Calculated properties

Q: What does LDA give for cubic Zn₄Se₃S in No. 215?
A: The V/N is 21 Å³/atom.

Q: What does PET-OMat-S (machine-learned potential) give for orthorhombic AgCsCl₂?
A: The V/N is 32 Å³/atom.
In experiments on it, the volume is 29.84 Å³/atom (diffraction).

Q: What does r²SCAN give for tetragonal GaInAl₂Sb₄ in No. 111?
A: The V/N is 31 Å³/atom.

Task: estimate the PET-MAD-S 1.6+D3(BJ) (machine-learned potential) result for cubic Ca₄Se₃S in No. 221.
Answer: V/N 25 Å³/atom

Q: What does PBEsol give for rhombohedral AlGaNAs in No. 160?
A: The V/N is 17 Å³/atom.

Task: estimate the PBEsol result for orthorhombic KCsCl₂ in No. 63.
Answer: V/N 35 Å³/atom

Task: estimate the SevenNet-l3i5 (machine-learned potential) result for tetragonal AlBP₂ in No. 115.
Answer: V/N 15 Å³/atom

Q: What does SevenNet-0 (machine-learned potential) give for MnP-type platinum monogermanide in No. 62?
A: The V/N is 17 Å³/atom.
When it is measured, the volume is 16.14 Å³/atom (diffraction).

Task: estimate the SevenNet-0 (machine-learned potential) result for Cr3Si-type triniobium aluminide.
Answer: V/N 18 Å³/atom

Q: What does SevenNet-l3i5 (machine-learned potential) give for NaCoOTe in R3m?
A: The V/N is 17 Å³/atom.

Task: estimate the PBEsol result for rhombohedral Zn₃Mg₂S₃Se₂ in No. 160.
Answer: V/N 22 Å³/atom

Task: estimate the PET-OMat-S (machine-learned potential) result for tetragonal YB₂C₂ in No. 127.
Answer: V/N 10 Å³/atom

Task: estimate the PBE result for trigonal Sn₃Rb₂CsI₉ in No. 164.
Answer: V/N 49 Å³/atom

Task: estimate the r²SCAN result for monoclinic HfGe₂SiO₈ in No. 6.
Answer: V/N 10 Å³/atom

Task: estimate the PET-OMat-S (machine-learned potential) result for MgCu2-type lanthanum dialuminide.
Answer: V/N 23 Å³/atom

Q: What does PET-OMat-S (machine-learned potential) give for NaYAsBr in R3m?
A: The V/N is 28 Å³/atom.

Q: What does PBE+D3(BJ) give for hexagonal gallium(II) sulfide in No. 187?
A: The V/N is 21 Å³/atom.
In the lab, GaS (P63/mmc) shows a volume of 21.57 Å³/atom (diffraction).

Task: estimate the PBE+D3(BJ) result for monoclinic PtZrSe₂Te₂ in No. 6.
Answer: V/N 24 Å³/atom

Q: What does PBEsol give for orthorhombic MoNb in No. 65?
A: The V/N is 16 Å³/atom.

Q: What does PET-OMat-S (machine-learned potential) give for monoclinic PbSn₂Ge₈Si₃ in No. 8?
A: The V/N is 26 Å³/atom.

Q: What does PBEsol give for monoclinic Ge₂N₂O in No. 9?
A: The V/N is 13 Å³/atom.
In experiments on Ge2N2O (Cmc21), the volume is 13.68 Å³/atom (diffraction).

Q: What does PBEsol give for orthorhombic Ti₃Hf in No. 44?
A: The V/N is 18 Å³/atom.

Task: estimate the PBEsol result for W2MoSi6 in C222.
Answer: V/N 13 Å³/atom

Q: What does PET-OMAD-S (machine-learned potential) give for orthorhombic HgAuTeI in No. 51?
A: The V/N is 32 Å³/atom.

Q: What does SevenNet-0+D3(BJ) (machine-learned potential) give for Ge3Si3P4As2 in Cm?
A: The V/N is 21 Å³/atom.

Task: estimate the optB86b-vdW result for monoclinic SnGeSi₆ in No. 8.
Answer: V/N 22 Å³/atom

Q: What does PBE give for B20 RuGe in P213?
A: The V/N is 15 Å³/atom.

Task: estimate the PBE result for cubic Ag₄BrCl₃ in No. 221.
Answer: V/N 23 Å³/atom

Q: What does PET-OMat-S (machine-learned potential) give for rhombohedral Al₂NP in No. 160?
A: The V/N is 15 Å³/atom.

Task: estimate the PBEsol result for triclinic Sr₅P₃O₁₂ in No. 2 (remark: doubtful).
Answer: V/N 12 Å³/atom

Task: estimate the PBEsol result for monoclinic CuCo in No. 10.
Answer: V/N 11 Å³/atom

Task: estimate the LDA result for cubic thallium hexachlorostannate in No. 225.
Answer: V/N 25 Å³/atom
Experiment gives Tl2SnCl6 (Fm-3m) a volume of 27.53 Å³/atom (diffraction).